ensemble Monte Carlo (on r²SCAN's valleys corrected by HSE06) predicts that orthorhombic AlAuTe$_2$ (Ibam) has an average electron velocity over the first 50 nm at 100 kV/cm of 2.20 10⁷ cm/s and an electron drift velocity under an applied field of 100 kV/cm of 0.48 10⁷ cm/s.
r²SCAN predicts that monoclinic CrO$_5$Pb$_2$ (3 1 0) (C2/m) (nonmagnetic calculation) has a surface energy per unit area of 0.34 J/m2.
r²SCANh gives rhombohedral K$_2$O$_{11}$Ta$_4$ (R$\bar{3}$c) a volume per atom of 12.3 Å³/atom.
r²SCAN predicts that hexagonal AsLi$_3$ (P6$_3$/mmc) has a lattice contribution to the thermal conductivity along a at 300 K (Boltzmann transport, r2SCAN functional) of 3.35 W/mK, a lattice thermal cond. κ$_{latt}$ ∥ b (T = 300 K, r2SCAN, Boltzmann eq.) of 3.35 W/mK, a r2SCAN BTE lattice thermal conductivity along c at 300 K of 3.27 W/mK, a mean free path above which phonons carry half of the heat at 300 K (Boltzmann transport, r²SCAN) of 13.6 nm, a κ$_L$ (avg., isotopically pure, 300 K, r2SCAN-BTE) of 3.34 W/mK and a four-phonon scattering fraction for heat-carrying modes at 300 K from the Boltzmann transport equation with r2SCAN of 11.0 %.
HSE06, with r²SCAN's spin-orbit correction predicts that scheelite GeHfO$_4$ has a theoretical photodiode band gap of 6.23 eV.
Experiment gives GeO2 (rutile, P42/mnm) a band gap of 4.68 eV (10 K, optical absorption). HSE gives alpha-PbO2-type GeO2 (Pbcn) a theoretical min. direct gap of 3.90 eV.
HSE predicts that tetragonal Cu$_2$LiS$_4$Sb (I$\bar{4}$2m) has a theoretical min. direct gap of 1.51 eV, a calculated density of 3.91 g/cc and an energy relative to competing phases of -1 meV per atom.
r²SCAN predicts that orthorhombic IrNaO$_4$Y (Amm2) has a volume per atom of 11.6 Å³/atom.